Calculated properties

In the lab, ZnSe (F-43m) shows a shear modulus of 28.9 GPa (polycrystal, ultrasonic pulse-echo overlap) and a Young's modulus of 70.3 GPa (polycrystal, CVD).
Task: estimate the HSE06 result for B1 ZnSe.
Answer: density of states within about 0.4 eV of the Fermi level 0.217 states/eV per atom, shear modulus (Hill average) 43.25 GPa, Young's modulus (Hill average) 109.8 GPa, elastic constant C11 129.9 GPa, elastic constant C12 53.88 GPa and elastic constant C44 47.13 GPa

Q: What does HSEsol give for In2 La6 O1 (Fm3̄m, cubic)?
A: The density of states within about 0.4 eV of the Fermi level is 0.750 states/eV per atom.